With HSE06, we obtain for Mg3CdTe4 (space group P-4m2) a calculated band gap of 2.7 eV. Experiment gives Mg3CdTe4 (alloy, F-43m) a band gap of 2.8 eV (film).

Calculations on Fe1 Pd1 Pt2 (space group P4/mmm, no. 123) (uniaxial strain ε = -1.5% along [110]) with r2SCAN yield a lowest optical phonon at the zone centre (negative if imaginary) of 100.0 cm⁻¹.